DFT results

Formula  Space group  System  Method  Remark  V/N [Å3/atom]  expt.
PdNi2Sn4  R-3m, #166  -  MACE-MPA-0 (machine-learned potential)  -  19.8  -
Ba2Ir  P63mc, #186  -  BEEF-vdW  -  45.2  -
VRh  P2/m, #10  under biaxial strain of +2% in the (001) plane  PET-OMat-S (machine-learned potential)  -  14.0  unstrained VRh (P4/mmm): volume 13.58 Å³/atom (diffraction)
PtTe2  P-3m1  -1% uniaxial strain along [11-20]  r2SCAN  -  26.1  unstrained PtTe2 (P-3m1): volume 24.43 Å³/atom (diffraction)
BeMn4Se2Te3  Cm, #8  -  PBEsol  not the ground state  26.1  -
MgAgBi  P4/nmm, #129  -  HSE06  -  23.7  -
Pt2SSe3  P-3m1  -  r2SCAN+rVV10  -  20.7  -
PbSe2  I4/mcm  -  optB88-vdW  -  28.7  -
Ca2AgAlTe4  I-42m, #121  -  PBEsol  -  36.1  -
Fr2TlInI6  Fm-3m, #225  -  PBEsol+D3(BJ)-ATM+SOC  -  43.5  -
SnZrF6  Fm-3m, #225  -  PET-MAD-S 1.6 (machine-learned potential)  -  21.7  SnZrF6 (P2/c): volume 13.83 Å³/atom (295 K, diffraction)
Pt3SSe2Te3  P3m1  +2% uniaxial strain along [1-100]  r2SCAN+D3(BJ)  -  22.3  -
LuBi2O4Cl  P4/mmm, #123  -  PBEsol  -  16.0  volume 16.18 Å³/atom (diffraction)
CdZn3Se4  R3m  -  Stillinger-Weber (force field)  -  23.9  -
In2Al3GaP6  P1, #1  -  PET-OMAD-S (machine-learned potential)  -  21.9  -
GeHfO3  R3m, #160  -  PBEsol  -  13.9  -
Nb2Pd  I4/mcm  -  r2SCAN+D3(BJ)-ATM  -  17.3  -
Mg4Mn4Sn3Ge  I4mm, #107  -  PET-OMat-S (machine-learned potential)  -  19.1  -
BaSrSb2O4Cl2  Amm2  -  r2SCAN+D3(BJ)-ATM  -  19.7  -
CsKPdCl4  Pmmm  -1.5% biaxial strain in the (001) plane  PET-MAD-S 1.6 (machine-learned potential)  -  32.4  -
Ca2SnSeS2  C2  -  r2SCAN  -  24.8  -
K2MgTiTe4  I-42m, #121  -  PBEsol  -  32.3  -
HfSiO4  I41/amd  -1% biaxial strain in the (100) plane  OFR2  -  10.5  unstrained HfSiO4 (I41/amd): volume 10.73 Å³/atom (diffraction)
GaAl5Sb6  C222, #21  -  r2SCAN  -  29.4  -